According to HSE06@PBE, trigonal Ge2Si in P3m1, No. 156 has a calculated band gap of 1.00 eV.
According to PBEsol, tetragonal ordered Cd0.25Mg0.75Te in P-4m2, No. 115 has a volume of 33.6 Å³/atom.
According to PBE, gamma-caesium lead iodide in Pnma, No. 62 has a volume of 48.6 Å³/atom. As measured, it has a volume of 47.46 Å³/atom (295 K, diffraction).
At the PBEsol level, Ti6AlInC2 in Pmma shows a volume of 14.5 Å³/atom.
At the PBE level, Fe3N4 in Fd-3m shows a density of 5.913 g/cm³, a mean distance to the nearest neighbour of 1.829 Å, a lattice constant a of 7.949 Å and a mean distance from the N site to its 4 nearest neighbours of 1.911 Å.
According to PET-OMat-S (machine-learned potential), orthorhombic WAl2B2 in Imm2, No. 44 has a formation energy of 0.14 eV/atom.
According to LDA, SnGe4Si7 in Cm (+2.25% uniaxial strain along [010]) has a mean electron effective mass of 0.31 m_e.
At the PBE level, BaPb2As2O8 in P1 shows a hole mass (harmonic mean over directions) of 1.765 m_e.
According to rSCAN, L10 PdMn in P4/mmm (remark: not the ground state) has a density of states within about 0.2 eV of the Fermi level of 0.310 states/eV per atom, a mean Fermi velocity of 8.188 10⁵ m/s, a spin polarisation near the Fermi level of -17.27 % and a largest spin moment on one atom of 4.050 μB. Measurements on PdMn (CuAuI type, P4/mmm) find an ordered moment of 4.4 μB (for Mn, 298 K, neutron diffraction).
According to MACE-MPA-0 (machine-learned potential), ScGaO3 in R-3 (R-3 order with 38% unlike pairs) has a formation energy of -2.81 eV/atom.
According to PBEsol, tetragonal LiBiHf2O6 in P4/mmm, No. 123 has a calculated smallest direct gap of 2.442 eV.
At the r2SCAN level, WC-type molybdenum mononitride (+1.6% biaxial strain parallel to (0001)) shows a strain normal to the (0001) plane of -0.971 %.
At the r2SCAN level, orthorhombic B3P2Sb in Cmc21, No. 36 shows a density of 4.393 g/cm³, a mean distance to the nearest neighbour of 1.998 Å, a lattice constant a of 3.348 Å, a lattice constant b of 17.53 Å, a lattice constant c of 5.569 Å and a mean distance from the Sb site to its 4 nearest neighbours of 2.221 Å.
According to r2SCAN, tetragonal Ba2ZrTiO6 in P4/mmm, No. 123 has a calculated smallest direct gap of 2.415 eV.
At the PET-OMAD-S (machine-learned potential) level, R8 silicon in R-3, No. 148 (+0.5% axial strain in the [0001] direction) shows a volume of 17.7 Å³/atom. In experiments on unstrained Si (Fd-3m), the volume is 20.02 Å³/atom (300 K, diffraction).
At the LDA level, monoclinic Mg4SSeTe2 in Pm, No. 6 shows an energy relative to the Pmm2 order of -14.28 meV/atom.
According to MACE-MPA-0 (machine-learned potential), Al3SbAs2 in P3m1 (-3% biaxial strain in the (0001) plane) (remark: without LO-TO splitting) has a highest zone-center phonon frequency of 365 cm-1.
According to PBE, V2InC in P63/mmc (+3% uniaxial strain along [1-100]) has a density of states within about 0.2 eV of the Fermi level of 0.691 states/eV per atom, an energy relative to the unstrained cell of 9.408 meV/atom and a uniaxial stress, positive in tension of 6.294 GPa.
At the GFN1-xTB (tight binding) level, hexagonal ZrMoS4 in P-6m2, No. 187 (-0.8% axial strain in the [0001] direction) (remark: doubtful: it relaxed to a cell whose proportions differ from the given one's by over 8%) shows a volume of 19.3 Å³/atom.
According to SevenNet-l3i5 (machine-learned potential), CaBe2CS in P3m1 has a volume of 13.1 Å³/atom.
At the PBE level, BaMoP2O8 in P-3m1 shows a net magnetic moment of 0.17 μB/atom.
According to LDA, monoclinic SnTiMoSe6 in Cm, No. 8 has a volume of 21.2 Å³/atom.
At the revPBE+D3 level, orthorhombic Hg2Zn3SeTe4 in Imm2, No. 44 shows a calculated smallest direct gap of 0.567 eV.
At the MACE-MPA-0 (machine-learned potential) level, trigonal Pb3Se2Te in P-3m1, No. 164 ((0001)-plane biaxial strain: +1.5%, cell clamped out of plane) (remark: without LO-TO splitting) shows a highest zone-center phonon frequency of 162 cm-1.
At the SevenNet-0 (machine-learned potential) level, orthorhombic BaPbZr2O6 in Pmm2, No. 25 shows a volume of 15.3 Å³/atom.
At the CHGNet 0.3.0 (machine-learned potential) level, cubic ZnMn2Te4 in Fd-3m, No. 227 (+0.75% biaxial strain parallel to (111)) shows a volume of 27.9 Å³/atom.
At the r2SCAN level, FeSb2F12 in I-42d shows a largest spin moment on one atom of 3.740 μB.
At the PBEsol level, tetragonal Ba6SiGeO10 in I-42m, No. 121 (+1% biaxial strain parallel to (110)) shows a mean electron effective mass of 0.48 m_e.
At the PBE level, GdFeO3 in Pm-3m (at 20 GPa) shows a net magnetic moment of 1.88 μB/atom. Experimentally, GdFeO3 (orthoferrite, Pnma) at ambient pressure has a saturation moment per atom of 0.0098 μB (in a saturating field, weak ferromagnetic moment of canted antiferromagnet).
According to PBE, orthorhombic ZrTaSi2 in Pmm2, No. 25 has a lattice constant a of 3.733 Å, a lattice constant b of 3.813 Å, a lattice constant c of 4.771 Å, a density of 8.030 g/cm³ and a mean distance to the nearest neighbour of 2.670 Å.
At the optB88-vdW level, LiNbO2 in P63/mmc (-1% biaxial strain in the (11-20) plane) shows a hole mass (harmonic mean over directions) of 0.644 m_e.
At the PBEsol level, Mn2PdZn in P4/mmm (+1.2% biaxial strain in the (001) plane) (remark: not the ground state) shows a net magnetic moment of 1.94 μB/atom.